crystal & symmetry & functional & remark & energy of formation [eV per atom] & observed \\
\hline
cubic SrF$_2$ & #225 & r²SCAN & - & -4.23 & formation enthalpy -1217 kJ/mol (fluorite) \\
rock-salt YAs & - & PET-OMat-S (machine-learned potential) & - & -1.56 & formation enthalpy -324 kJ/mol (298 K, thermochemical tables) \\
rhombohedral Hg$_2$AsCl & #160 & r²SCAN+D3(BJ) & doubtful: it includes the strain energy of another functional's geometry & -0.20 & - \\
SnGe3Se8 & P-4 & LDA & doubtful: it relaxed to a cell whose proportions differ from the given one's by over 8% & -0.19 & - \\
Ge2InSb3Se8 & C222 & SCAN & doubtful: it includes the strain energy of another functional's geometry & -0.18 & - \\
trigonal GaScYN$_3$ & #156 & GGA-PBE & doubtful: it includes the strain energy of another functional's geometry & -1.13 & - \\
cubic Bi$_3$Lu$_4$P & #221 & PET-MAD-S 1.6 (machine-learned potential) & - & -0.99 & - \\
tetragonal Ni$_3$CoGe$_2$Si$_2$ & #99 & PBE+rVV10L & doubtful: it includes the strain energy of another functional's geometry & -0.33 & - \\